Computed values

Crystal  Symmetry  System  expt.  Method  Remark  Result
orthorhombic Ta5Al3  Fmmm, no. 69  Sc_Ta defect (14-fold site), 1 in every 20 substituted  -  MS0  doubtful: it includes the strain energy of another functional's geometry  substitution energy 0.4 eV
rhombohedral Mg3Hf2  R-3m, no. 166  -  -  r2SCAN  -  lattice constant a 3.194 Å; lattice constant c 38.45 Å
monoclinic ZrSSe  P2/m, no. 10  nanosheet, 2-layer slab  -  rVV10  -  hole mass (harmonic mean over directions) 0.199 m_e
tetragonal Nb2Se  P4/nmm, no. 129  nanosheet, 3-layer slab  -  r2SCAN  -  density of states within about 0.2 eV of the Fermi level 0.578 states/eV per atom
monoclinic SnGe3STeSe2  Pm, no. 6  -  -  PBEsol  -  shear modulus (Hill average) 28.07 GPa; Young's modulus (Hill average) 70.06 GPa; highest zone-centre vibration of the computed cell 196.9 cm⁻¹; Poisson's ratio (Hill average) 0.248; longitudinal speed of sound in a polycrystal 3.799 km/s; transverse speed of sound in a polycrystal 2.199 km/s
cubic TaCoCuAl  F-43m, no. 216  (110) surface plane, 4.2 Å thick  -  PBEsol  -  work function 4.6 eV
orthorhombic HfCrCo  Amm2, no. 38  -  -  r2SCAN  -  lattice constant a 8.203 Å; lattice constant b 4.933 Å; lattice constant c 8.216 Å
monoclinic KHO  P21/c, no. 14  (010) surface plane, 3.9 Å thick  -  HSE06  -  electron affinity 0.9 eV
nickel disulfide (NiS2)  -  Ir_Ni defect in a sheet, 1 in every 8 substituted  -  HSE06  -  computed widest gap near the Fermi level 1.669 eV; computed gap between filled and empty levels 0.000 eV
gamma′-trinickel aluminide  Pm-3m, no. 221  Pb_Ni defect, 1 in every 24 substituted  -  MACE-MPA-0 (machine-learned potential)  -  substitution energy 2.1 eV
Zn3Ta2O8  C2/c  Co substituting for Zn (site 1 of 2), 1 in 6  undoped Zn3Ta2O8 (C2/c): band gap = 4.5 eV (powder, UV-Vis diffuse reflectance)  DD-r2SCANH  -  computed widest gap near the Fermi level 5.309 eV; computed gap between filled and empty levels 5.309 eV; net spin moment of the cell 3 μB; largest spin moment on one atom 2.726 μB
AuGaTe2  Ibam  sheet, 2 layers  -  rev-vdW-DF2  -  hole mass (harmonic mean over directions) 0.171 m_e
tetragonal YV2Pd9  P4/mmm, no. 123  Y_V^0 defect, 24 atoms per supercell  -  PBEsol  -  largest shift of a host atom 0.117 Å
hexagonal triiron aluminide (Fe3Al)  P63/mmc, no. 194  (10-10) surface plane, 8.8 Å thick  -  MGGAC  -  work function 4.5 eV
tetragonal CsNaHgTe2  I-4m2, no. 119  -  -  PBEsol  -  computed band gap 0.3 eV
orthorhombic Cd3Zn2S2Te3  Imm2, no. 44  (100) surface plane, 6.4 Å thick  -  LDA  -  ionization energy 5.2 eV
triclinic Cd3Zn13Au2Se12Te6  P1, no. 1  long dopant–dopant distance  -  MACE-MPA-0 (machine-learned potential)  -  interaction energy of the pair (negative for attraction) 0.195 eV
NbRuCo  -  slab cut parallel to the (11-20) plane, about 8 Å thick, with nickel in place of the outermost cobalt  -  HSE06  -  work function 4.8 eV
monoclinic Y6Sb5Se  C2/m, no. 12  -  -  LDA  -  density of states within about 0.4 eV of the Fermi level 0.234 states/eV per atom
MnIr3Al2  P-3m1  -  -  r2SCAN  -  density of states within about 0.4 eV of the Fermi level 0.307 states/eV per atom; spin polarisation near the Fermi level 59.17 %; largest spin moment on one atom 3.801 μB
monoclinic K2NaInI4  P2/m, no. 10  Br_I defect (next to 1 In, 3 K and 2 Na), with 12.5% bromine  -  HSE06  -  lattice constant a 8.438 Å; lattice constant b 4.905 Å; lattice constant c 8.527 Å; mean distance from the doped site to its 6 nearest neighbours 3.371 Å; change in volume per atom -1.988 %
PtPd2Te6  R-3  (10-10) surface, 8.1 Å film  -  LDA  -  work function 5.1 eV
trigonal CoPdCuSn  P3m1, no. 156  (11-20) surface plane, 3.9 Å thick  -  r2SCAN  -  density of states within about 0.2 eV of the Fermi level 0.404 states/eV per atom; spin polarisation near the Fermi level 1.20 %; largest spin moment on one atom 1.984 μB
rhombohedral Ba2Pd6AlSb  R-3m, no. 166  (11-20) surface plane, 6.8 Å thick  -  HISS  -  computed band gap 0.0 eV